Computed values

Ba5CdSn3 (#193) by r2SCAN -> mean atomic volume 40.5 Å3/atom
pyrochlore Lu2Mn2O7 by r2SCAN+U -> crystal density 8.04 g cm⁻³
Ra3Bi4O12 (#229) by r2SCAN -> net magnetization 0.00 μB per atom
Eu2InC (Cmcm) by r2SCAN -> crystal density 7.39 g cm⁻³, formation energy ΔEcp relative to the most competing phases 307 meV atom⁻¹, E_coh 3.69 eV/atom, total DOS at the Fermi energy 0.91 per eV per atom
Mn2Fe2AuZn (#129) by r2SCAN -> net magnetization 0.00 μB per atom
CdB2O4 (#29) by r2SCANh -> calculated minimum direct band gap 4.93 eV, crystal density 4.43 g cm⁻³
NiRh2IrAl4 (P4/mmm) by r2SCAN -> crystal density 9.04 g cm⁻³, E_coh 5.61 eV/atom, total DOS at the Fermi energy 0.299 per eV per atom
GaRhI6 (#22), gap: HSE06, wavelength: 589, thickness: 500 by r2SCAN+D4 with independent particles and HSE06's gap, where absorption reaches 1 per μm (remark: by direct transitions alone, 0.35 eV above the indirect gap) -> absorption onset (α = 1 μm⁻¹) 2.06 eV
LiNiCrF6 (#102) by PBE -> maximum magnetic moment on an individual atom 2.35 μ_B, spontaneous magnetization 0.12 T, energy advantage of parallel spin alignment over the best alternative arrangement -25 meV per magnetic atom
BeB2Se4 (#82) by r2SCAN -> mean atomic volume 17.1 Å3/atom
CuAlS2 (#186) by r2SCAN -> mean atomic volume 16.4 Å3/atom; vs experiment: CuAlS2 (I-42d): volume 18.57 Å³/atom (diffraction)
Li2NiO2F (#12) by r2SCAN+U -> mass of O2 liberated in step 1 per unit mass of starting material 6.5 %
LiAgNiF6 (#102) by r2SCANh -> net magnetization 0.00 μB per atom
Fe3Zn (#223) by PBE -> E_f 0.11 eV/atom
Y2O2(TeO3) (#4) by PBE -> calculated minimum direct band gap 3.55 eV
NbCrB4 (#191) by r2SCAN -> crystal density 6.04 g cm⁻³, formation energy ΔEcp relative to the most competing phases -11 meV atom⁻¹, E_coh 6.36 eV/atom, total DOS at the Fermi energy 0.25 per eV per atom
Er3Ni2Al2Si2 (#38) by r2SCAN -> E_f -0.68 eV/atom
URh2Sn (#139) by r2SCAN -> maximum magnetic moment on an individual atom 2.06 μ_B, spontaneous magnetization 0.41 T, Fermi-level spin polarization magnitude 43 %, energy advantage of parallel spin alignment over the best alternative arrangement 22 meV per magnetic atom
AcBe2SeBr5 (#113) by r2SCAN+rVV10 -> crystal density 4.92 g cm⁻³, E_coh 3.99 eV/atom
RbLuTe2 (#166) by HSE06 -> calculated VBM–CBM gap 2.02 eV
TiNbVMoC4 (P3m1) by r2SCAN -> modulus of elasticity in shear 194 GPa, Young modulus 481 GPa
PmLuO3 (#8) by PBEsol -> E_f -3.50 eV/atom
CuNiF6 (P-1) by r2SCAN -> crystal density 4.53 g cm⁻³, E_coh 3.52 eV/atom, total DOS at the Fermi energy 0.257 per eV per atom
YCuPdO4 (C2/c) by PBE -> maximum magnetic moment on an individual atom 0.11 μ_B, spontaneous magnetization 0.03 T, Fermi-level spin polarization magnitude 42 %, energy advantage of parallel spin alignment over the best alternative arrangement 0.0 meV per magnetic atom